At the r²SCAN+rVV10 level, trigonal B6P2AsSb3 [P3m1] shows a calculated direct band gap of 0.649 eV. According to DFT-HSE06, monoclinic AlBN2 [Pm] (biaxially strained by +3.6% in the (100) plane) has a calculated direct band gap of 4.384 eV. According to PBE0@PBE, tetragonal Cd2HgZnS4 [P-4m2] has a calculated direct band gap of 2.420 eV. According to r²SCAN+D3(BJ)-ATM, monoclinic Li2SiSe3 [Cc] has a calculated direct band gap of 3.067 eV. At the AM05 level, orthorhombic Cd4ZnS4Te [Imm2] shows a calculated direct band gap of 0.513 eV. According to DFT-PBEsol, MgCdZn2Se4 [P3m1] has a calculated direct band gap of 0.937 eV. According to DFT-PBEsol, orthorhombic Al4PAsSb2 [Pmm2] has a calculated direct band gap of 0.909 eV. At the DFT-r2SCAN level, tetragonal AgCuCdSiTe4 [I-4] (biaxially strained by +1% in the (110) plane) shows a calculated direct band gap of 0.546 eV. At the r²SCAN+rVV10 level, zinc-blende BeSe [F-43m] (+1% biaxial strain in the (001) plane, other dimensions held) shows a calculated direct band gap of 4.826 eV. Experiment gives unstrained BeSe (zincblende, F-43m) a smallest direct gap of 5.5 eV (direct gap at zone centre). At the DFT-PBEsol level, orthorhombic MgS [Pmmn] shows a calculated direct band gap of 3.240 eV. According to HISS, Ag2HgO4 [I41/a] has a calculated direct band gap of 2.436 eV. At the HISS level, orthorhombic CdPb3S2Se2 [Pmm2] shows a calculated direct band gap of 0.795 eV. According to TM, monoclinic AgPbAlTe3 [Cm] (at the lattice parameters of AgCdAlTe3) has a calculated direct band gap of 0.973 eV. According to DFT-PBEsol, monoclinic Cd2Zn2SeS3 [C2] (at the lattice parameters of Mg2Zn2SeS3) has a calculated direct band gap of 1.346 eV. At the rVV10 level, monoclinic Sb6S3Se2Te4 [Cm] (at 1.5 gigapascals) (remark: doubtful: the gap is so narrow that the bands may be crossed or inverted) shows a calculated direct band gap of 0.099 eV. At the DFT-HSE06 level, monoclinic Mg2BN2Br [C2/c] (at 4 gigapascals) shows a calculated direct band gap of 5.274 eV. According to r²SCAN0, monoclinic LaYO4 [Cm] has a calculated direct band gap of 6.827 eV. According to DFT (LDA), trigonal NaCaLaF6 [P3] has a calculated direct band gap of 6.909 eV. According to BEEF-vdW, tetragonal Cs2AgCl7 [I4/mmm] (+2.4% axial strain along [001] at fixed cross-section) has a calculated direct band gap of 0.876 eV. At the DFT-PBEsol level, orthorhombic GeTiO4 [Pmc21] shows a calculated direct band gap of 2.958 eV. At the DFT-HSE06 level, Mg7Se2Te5 [R3m] (+5.4% shear strain between [11-20] and [0001]) shows a calculated direct band gap of 2.651 eV, a strain energy per atom of 3.532 meV/atom and a stress in shear of 0.665 GPa. At the DFT-r2SCAN level, YSc3O8 [Cm] (+0.8% biaxial strain in the (010) plane) shows a calculated direct band gap of 4.053 eV. At the HSE12 level, orthorhombic RuSbAs [Pmn21] shows a calculated direct band gap of 1.479 eV. According to B1WC, monoclinic ClI [P21/c] has a calculated direct band gap of 2.147 eV. According to r²SCAN+D3(BJ)-ATM, Mg2SiO4 [P-3m1] (+2% biaxial strain in the (0001) plane) has a calculated direct band gap of 5.488 eV. When unstrained Mg2SiO4 (Pnma) is measured, the optical gap is 8.4 eV (optical absorption and reflectivity). At the HISS+SOC level, monoclinic Sr2Zn3CdO6 [C2] shows a calculated direct band gap of 3.385 eV, a shear modulus (VRH average) of 49.83 GPa, a VRH-averaged elastic modulus E of 132.4 GPa, a νH of 0.329, a longitudinal sound velocity vl (polycrystalline) of 5.591 km/s and a polycrystalline shear wave velocity of 2.824 km/s. At the HSE12+SOC level, alpha-PbO2 (uniaxial strain ε = -1% along [100]) shows a calculated direct band gap of 0.838 eV, a strain energy per atom of 0.446 meV/atom and a uniaxial tensile stress (negative in compression) of -1.060 GPa. At the DFT-PBEsol level, tetragonal Rb2Ba2BiSb [P-4m2] (at the lattice parameters of K2Ba2BiSb) shows a calculated direct band gap of 0.828 eV. At the MVS level, rhombohedral Pb4SnTe5 [R-3m] (biaxially strained by -3% in the (0001) plane) shows a calculated direct band gap of 0.808 eV. As measured, Pb0.8Sn0.2Te (alloy, Fm-3m) has a band gap of 0.21 eV (300 K, p-type, electrolyte contact, near-surface region, capacitance-voltage extrapolation). At the GW (G₀W₀@r²SCAN) level, beta-Ge3N4 [P63/m] (-1% biaxial strain in the (10-10) plane) shows a calculated direct band gap of 4.197 eV. According to DFT-HSE06, trigonal SnSi5 [P3m1] (biaxially strained by -1.5% in the (0001) plane) has a calculated direct band gap of 1.241 eV, a strain energy per atom of 6.507 meV/atom and an average in-plane stress (tensile positive) of -3.151 GPa. According to DFT-HSE06, orthorhombic Rb2Cu2HfS4 [C222] has a calculated direct band gap of 3.534 eV.